Computed values

[DFT-PBE] Sm2CrO6 [C2/c]: average volume per atom = 13.3 Å³ per atom
[hybrid DFT (HSE06)] PbAuF3 [I4/mmm]: average volume per atom = 17.9 Å³ per atom
[DFT-PBE] CrNiAs [P-62m], nonmagnetic calculation: average volume per atom = 12.6 Å³ per atom [observed: CrNiAs (P-62m): volume = 13.09 Å³/atom (diffraction)]
[DFT (r2SCAN)] Fe3Ni4As4 [C2/m]: average volume per atom = 13.9 Å³ per atom
[rev-vdW-DF2] LiAgBr4 [C2/c]: average volume per atom = 26.2 Å³ per atom
[DFT-PBE] Cs2Cu2HfSe4 [P42/mcm]: average volume per atom = 29.5 Å³ per atom
[DFT (r2SCAN)] double perovskite Sr2MnMoO6 [P21/c]: average volume per atom = 12.7 Å³ per atom [observed: volume = 12.81 Å³/atom (diffraction)]
[DFT (r2SCAN)] LiMg2F5 [Cc]: average volume per atom = 10.6 Å³ per atom
[r²SCAN+rVV10] Tl2MnTeO6 [P-31c]: average volume per atom = 16.2 Å³ per atom
[DFT (r2SCAN)] La2MgRu3 [P63/mmc]: average volume per atom = 20.0 Å³ per atom
[DFT-PBEsol] Ca2Cu3O6 [C2/m]: average volume per atom = 12.6 Å³ per atom
[r²SCAN+rVV10] CsInSnTe4 [I-4]: average volume per atom = 41.0 Å³ per atom
[DFT-PBE] ZrP2 [Pnma]: average volume per atom = 16.8 Å³ per atom [observed: volume = 16.69 Å³/atom (diffraction)]
[DFT (r2SCAN)] Th2CN [R-3m]: average volume per atom = 18.4 Å³ per atom
[DFT (r2SCAN)] La2NiCoO6 [P21/c]: average volume per atom = 11.2 Å³ per atom
[r²SCAN+rVV10] Zr5RuSb3 [P63/mcm]: average volume per atom = 21.1 Å³ per atom
[r²SCAN+U] TlBa2MnO5 [Ima2]: average volume per atom = 15.6 Å³ per atom
[r²SCANh] KNO [P21/c]: average volume per atom = 15.6 Å³ per atom
[DFT (r2SCAN)] MnFeCo3 [I4mm]: average volume per atom = 11.6 Å³ per atom
[DFT (r2SCAN)] RuRh4Ga5 [P4/m]: average volume per atom = 13.5 Å³ per atom
[r²SCAN+U] Fe2Cr3O8 [P63mc]: average volume per atom = 10.4 Å³ per atom
[DFT-PBEsol] Ac6CoPd2 [P-62m]: average volume per atom = 29.9 Å³ per atom
[DFT-PBE] BiPt2O4 [I41/a]: average volume per atom = 13.2 Å³ per atom
[DFT (r2SCAN)] KCuAu2S2 [C2/m]: average volume per atom = 25.6 Å³ per atom
[DFT (r2SCAN)] inverse Heusler Fe2RuSi: average volume per atom = 12.0 Å³ per atom
[DFT-PBE] CaMgSc4O8 [F-43m]: average volume per atom = 12.9 Å³ per atom
[DFT (r2SCAN)] NaMgMnH6 [F-43m]: average volume per atom = 8.6 Å³ per atom
[DFT (r2SCAN)] KLaTa2O7 [Amm2]: average volume per atom = 15.2 Å³ per atom
[DFT (r2SCAN)] Li8SnSi [C2/m]: average volume per atom = 16.7 Å³ per atom
[DFT (r2SCAN)] Cs2CaH4 [I4/mmm]: average volume per atom = 23.4 Å³ per atom
[DFT-PBE] LiTlF2 [C2/c]: average volume per atom = 16.4 Å³ per atom
[r²SCAN+U] NaVO2 [I41/a]: average volume per atom = 10.3 Å³ per atom